First-principles data

Compound  Space group  Theory  Remark  B/G  Longitudinal sound velocity v$_L$ [km s⁻¹]  Sound velocity v$_T$ (shear mode) [km s⁻¹]  Debye-averaged speed of sound [km s⁻¹]  Debye temp. [K]  Theoretical minimum κ$_L$ [W/(m·K)]  experiment
NaGe6As6  C2/m  DFT-r2SCAN  metallic, and in good metals electrons carry most of the heat  1.91  3.15  1.75  1.95  201  0.44  -
Sc$_2$Ga$_3$Al$_3$  Pmmm, no. 47  DFT-r2SCAN  metallic, and in good metals electrons carry most of the heat  1.35  6.16  3.76  4.16  483  1.2  -
Sn$_4$AsTeSe$_2$  P2/m, no. 10  r²SCAN+rVV10  metallic, and in good metals electrons carry most of the heat  2.12  3.81  2.05  2.29  227  0.49  -
V2W3Cr  Cmmm  DFT-r2SCAN  metallic, and in good metals electrons carry most of the heat  2.60  5.48  2.76  3.10  382  1.0  -
Y$_3$Ni$_4$B$_4$N$_3$  I4/mmm, no. 139  DFT-r2SCAN  metallic, and in good metals electrons carry most of the heat  1.81  7.38  4.16  4.63  620  1.8  -
AuN2Te  P-1  r²SCAN+rVV10  -  2.35  1.73  0.90  1.01  102  0.23  -
LaZn$_{11}$  I4$_1$/amd, no. 141  DFT-r2SCAN  metallic, and in good metals electrons carry most of the heat  1.60  4.73  2.76  3.06  363  0.91  Debye temperature 353 K (single crystal, calorimetric, relaxation calorimetry)
Pb4P6N12S  I-43m  DFT-r2SCAN  -  2.44  6.44  3.31  3.71  446  1.2  -